Computed values

## In2PAs in No. 156
PBE+D3(BJ) results
remark: doubtful: the gap is so narrow that the bands may be crossed or inverted
theoretical minimum vertical band gap: 0.115 eV

## Ge2Si3 in No. 166, +3% (11-20) biaxial strain
Tersoff (force field) results
strain energy: 21.05 meV/atom
⟨σ_∥⟩ (tension positive): 5.108 GPa

## NbSi4C5 in R3m
PET-MAD-S 1.6 (machine-learned potential) results
frequency of the lowest Γ-point optical mode (negative values denote imaginary frequencies): 101.8 1/cm

## FePtPdNi in No. 47, ε = +2% along [010], all other strain components zero
GGA-PBEsol results
magnetization M: 1.17 μB/atom

## rutile-type silica
GW (G0W0 from PBE) results
theoretical bandgap: 7.55 eV
experiment: optical gap = 8.75 eV (single crystal, 290 K, optical absorption threshold)

## Pb2ZrSnO6 in No. 25
revPBE results
hole conductivity effective mass (directional harmonic mean): 0.651 m₀

## Sc3YN in Pm-3m
GGA-PBE results
volume per atom: 20.1 Å³/atom

## MnV in No. 221
r²SCAN results
density of states N(E) averaged over approximately E_F ± 0.2 eV: 0.264 states/eV per atom
Fermi velocity averaged over the Fermi surface: 5.958 10⁵ m/s

## IrCu in No. 2
r²SCAN results
volume per atom: 13.8 Å³/atom

## ZrNbCN in No. 123, -1.5% strain applied along the [001] axis
CHGNet 0.3.0 (machine-learned potential) results
remark: without LO-TO splitting
highest-frequency Γ mode without LO–TO splitting: 497 1/cm

## AsBN2 in No. 160
rev-vdW-DF2 results
remark: doubtful: the cell is unstable against strain in DFT
C11: 472.6 GPa
C12: 106.5 GPa
C13: 1.99 GPa
C33: 33.32 GPa
C44: -92.89 GPa

## Mg4SeTe3 in No. 187, at the lattice parameters of Mn4SeTe3
GGA-PBEsol results
mean nearest-neighbor separation: 2.710 Å
mean Mg-site bond distance (CN = 8): 2.749 Å

## Ge3Si in No. 160, -3% (10-10) biaxial strain
Tersoff (force field) results
remark: without LO-TO splitting
highest-frequency Γ mode without LO–TO splitting: 460 1/cm

## magnesium sulfide in No. 225, at the lattice parameters of MgSe
PBE+SOC results
bulk modulus K: 36 GPa
experiment: unstrained MgS (Fm-3m): bulk modulus = 78.9 GPa

## Al5Co2MnPtAu in No. 6
GGA-PBEsol results
E_form: -0.54 eV per atom

## OsFe2Si2P10 in P-1
GGA-PBE results
maximum local spin moment: 0.000 μ_B

## alpha-BaSnP2O8
GGA-PBEsol results
mean Sn-site bond distance (CN = 6): 2.044 Å

## Hf3Pt in No. 194
DFT-LDA results
E_form: -0.42 eV per atom

## Nb5N6 in No. 193
MACE-MPA-0 (machine-learned potential) results
volume per atom: 11.3 Å³/atom
experiment: volume = 11.02 Å³/atom (diffraction)

## TaSiC2 in No. 156
GGA-PBE results
density of states N(E) averaged over approximately E_F ± 0.2 eV: 0.204 states/eV per atom

## Li2PbO2 in No. 15
GGA-PBE results
frequency of the lowest Γ-point optical mode (negative values denote imaginary frequencies): -235.2 1/cm

## CaIrS2O in No. 63, under 5 GPa pressure
r²SCAN results
maximum first-shell Ir–neighbour separation r_max: 2.329 Å
relative volume change: -4.821 %

## Cu3Au-type MnNi3
GGA-PBE results
density of states N(E) averaged over approximately E_F ± 0.2 eV: 0.974 states/eV per atom
Fermi velocity averaged over the Fermi surface: 2.738 10⁵ m/s
spin polarisation of the electronic states near the Fermi level: 0.50 %
maximum local spin moment: 3.193 μ_B
experiment: ordered moment = 3.2 μB (for Mn, ordered alloy)

## In2Ga3AlAs6 in No. 8
PET-OMat-S (machine-learned potential) results
volume per atom: 25.6 Å³/atom

## Ga2PAs in No. 160, at the lattice parameters of In2PAs
GGA-PBEsol results
theoretical bandgap: 0.00 eV
experiment: unstrained Ga2PAs (alloy, F-43m): band gap = 2.0 eV (300 K)

## tungsten dioxide in No. 136, at the lattice parameters of SnO2
r²SCAN results
frequency of the lowest Γ-point optical mode (negative values denote imaginary frequencies): -369.1 1/cm

## In2TeSe in No. 8
PBE+D3(BJ) results
E_form: -0.36 eV per atom

## TaZrSe2 in No. 187
rev-vdW-DF2 results
E_form: -0.54 eV per atom

## rock-salt tantalum carbide
rSCAN results
remark: without LO-TO splitting
highest-frequency Γ mode without LO–TO splitting: 547 1/cm

## Ta3NbV2N6 in No. 150, +1.6% biaxial (0001) strain at constant perpendicular cell length
GGA-PBE results
remark: doubtful
density of states N(E) averaged over approximately E_F ± 0.4 eV: 0.230 states/eV per atom

## GaAlP2 in No. 46
GGA-PBEsol results
volume per atom: 20.3 Å³/atom

## SrZrPd4Ga4 in No. 99
rev-vdW-DF2 results
theoretical bandgap: 0.00 eV